compound, symmetry, system, functional, result, experimental value
BrClH₂Sr₂, No. 99, -, GGA-PBEsol, single-crystal elastic constant C13 30.34 GPa; single-crystal elastic constant C33 47.43 GPa; single-crystal elastic constant C44 25.93 GPa, -
S₄Sc₂Zn, -, "sheet, at the lattice parameters of ZnAl₂S₄", PW91, computed band gap 0.0 eV, -
Cd₂PbS₃, No. 9, uniaxially strained by -1.2% along [010], GGA-PBEsol, a 7.441 angstrom; b lattice parameter 13.43 angstrom; c 6.987 angstrom; ρ 5.378 g/cm3; mean nearest-neighbour distance 2.556 angstrom; minimum first-shell distance around Cd 2.520 angstrom, -
Mg₃SeTe₂, No. 156, -0.5% (0001) biaxial strain, GGA-PBEsol, lowest zone-centre optic mode frequency (negative when imaginary) 31.56 1/cm; one-third of the trace of the high-frequency dielectric tensor 5.394; long-wavelength index of refraction (isotropic average) 2.322, -
Mo2SSe3, P3m1, +1% biaxial strain in the (0001) plane, rev-vdW-DF2, a 3.300 angstrom; c 12.78 angstrom; ρ 6.347 g/cm3; mean nearest-neighbour distance 2.505 angstrom; minimum first-shell distance around Mo 2.432 angstrom; first-shell Mo bond distance (max.) 2.548 angstrom, -
AlInN₄Sc₂, No. 12, uniaxially strained by +1.6% along [100], GGA-PBE, a 10.52 angstrom; b lattice parameter 3.177 angstrom; c 5.508 angstrom; ρ 5.291 g/cm3; mean nearest-neighbour distance 2.175 angstrom; minimum first-shell distance around In 2.259 angstrom, -
AgCoZn₂, No. 123, -0.5% (001) biaxial strain, GGA-PBE, lowest zone-centre optic mode frequency (negative when imaginary) 89.00 1/cm, -
AlBNSb, No. 156, at p = 5 GPa, GGA-PBE, electronic DOS in a window of about ±0.2 eV centered on the Fermi energy 0.097 states/eV per atom, -
CsPbCl3, Pm-3m, on the lattice of CsHgCl3, GGA-PBE, Poisson's ratio from the Hill-averaged bulk and shear moduli 0.370, "unstrained CsPbCl3 (cubic perovskite, Pm-3m): Poisson's ratio = 0.373 (single crystal, 323 K, isotropic Hill average from single-crystal elastic constants, ultrasonic pulse)"
beta-MoSi2, P6222, -, GGA-PBE, a 4.617 angstrom; c 6.613 angstrom; ρ 6.206 g/cm3; mean nearest-neighbour distance 2.571 angstrom; minimum first-shell distance around Si 2.565 angstrom; first-shell Si bond distance (max.) 2.687 angstrom, "a = 4.64 Å, density = 6.32 g/cm³ (β, CrSi2 type)"
Hf₂S₆Zr, No. 12, -4.5% biaxial (001) strain at constant perpendicular cell length, PBE+D3(BJ), mean nearest-neighbour distance 2.508 angstrom; minimum first-shell distance around S 2.503 angstrom; first-shell S bond distance (max.) 2.547 angstrom, -
In2AlGaSe2Te2, -, sheet, HSE06+D3(BJ), computed minimum direct band gap 1.996 eV, -